Simulation summary

According to MS2, a sheet of HfSeTe (P3m1) (4 layers) (remark: doubtful) has a WF of 4.97 eV.

At the DFT (PBE) level, Sc2ZnO4 (No. 160) shows a lattice parameter a of 3.400 Å and a lattice parameter c of 26.46 Å.

At the PBE+D3(BJ) level, a neutral Ge vacancy in HfGeTe4 (Cmc21) (36-atom cell, from the pure elements) (remark: doubtful) shows an energy of formation of 1.53 eV.

According to PBE+D3(BJ), a two-dimensional (2D) nanosheet of InGaS2 (No. 160) (4-layer slab) has a computed Eg (direct) of 0.802 eV.

At the DFT (PBEsol) level, a neutral F vacancy (site 4 of 4) in a sheet of BaPbSn2F8 (24-atom cell) shows a net μ_spin per cell of 1 μ_B and a maximum site-projected spin moment of 0.916 μ_B.

At the PET-MAD-S 1.6+D3(BJ) (machine-learned potential) level, the (110) surface of half-Heusler TiPtGe (F-43m) (10.5 Å film) shows a surface formation energy of 2.38 J m⁻².

According to PET-MAD-S 1.6 (machine-learned potential), a Cd-for-In substitution (next to 1 P and 3 Sb) in In3PSb2 (No. 156) (substituted fraction x = 1/12) has a substitution energy E_sub of 0.50 eV.

At the PET-OMat-S (machine-learned potential) level, a neutral H interstitial in Al2AsSb (No. 160) (28-atom supercell, referenced to the pure elements) shows an energy of formation of 1.15 eV.

According to HSE06@PBE, a sheet of MoWS4 has an electron affinity χ of 3.62 eV.

According to DFT (PBE), the (010) surface plane of dimolybdenum carbide (Mo2C) (No. 60) (12.1 Å thick film) has a DOS near EF (about ±0.2 eV) of 0.639 states/eV per atom.

According to DFT (PBE), a (100)-oriented Al3P2As surface (No. 44) (11.8 Å thick film) has a surface formation energy of 0.82 J m⁻².

According to PET-MAD-S 1.6 (machine-learned potential), a Cd-for-Hg substitution in CaHgBi (No. 216) (substituted fraction x = 1/8) has a substitution energy E_sub of 0.12 eV.

According to DFT (PBE), PbGeTi2O6 (No. 107) has a mean high-frequency relative permittivity of 5.739 and a n∞ (orientational average) of 2.396.

According to r2SCAN+D3(BJ), a neutral S interstitial in HfSSe (No. 156) (27-atom supercell) has a displacement d_max of the most displaced host atom of 1.058 Å.

According to EAM (force field), AuCu3 (P-6m2) has a Hill shear modulus of 22.36 GPa, an E_VRH of 63.35 GPa, a single-crystal elastic constant C11 of 149.7 GPa, a single-crystal elastic constant C12 of 122.9 GPa, a single-crystal elastic constant C13 of 96.29 GPa and a single-crystal elastic constant C33 of 218.9 GPa. Experiment gives AuCu3 (fcc, Fm-3m) a Young's modulus of 114.74 GPa (polycrystal).

At the GFN1-xTB (tight binding) level, SnSi3 (Cm) shows a compression modulus of 74 GPa.

According to DFT (PBE), a (100)-oriented Ge6Si surface (No. 12) (H-terminated 16.3 Å slab) has an electron affinity χ of 3.89 eV.

At the PBE+D3(BJ) level, the (100) surface of SrBiO2Cl (Cmcm) (8.5 Å film) shows an E_vac − E_VBM of 5.68 eV.

According to PET-OMat-S (machine-learned potential), RuPd2NiGe2 (P-4m2) has a formation enthalpy of -0.32 eV/atom.

According to HSE06@PBE, ε-indium monoselenide (No. 187) has a computed Eg (direct) of 0.930 eV. Measurements on it find a band gap of 1.31 eV (4 K, near-band-edge photoluminescence peak).

At the DFT-LDA level, an In-for-W substitution (site 1 of 2) in NbW2MoS8 (No. 156) (substituted fraction x = 1/6) (remark: doubtful: it includes the strain energy of another functional's geometry) shows a substitution energy E_sub of 4.87 eV.

According to DFT (PBEsol), a (11-20)-oriented Al2PSb surface (No. 156) (8.2 Å thick film) has an E_vac − E_VBM of 5.13 eV.

At the r2SCAN meta-GGA level, a (001)-oriented α-iron surface (5.7 Å thick film) shows a net spin moment of 2.95 μ_B/atom.

According to r2SCAN+D3(BJ)-ATM, Cd7HgSe6Te2 (No. 38) has a computed largest energy gap near the Fermi level of 0.685 eV and a computed E_LUMO − E_HOMO of 0.685 eV.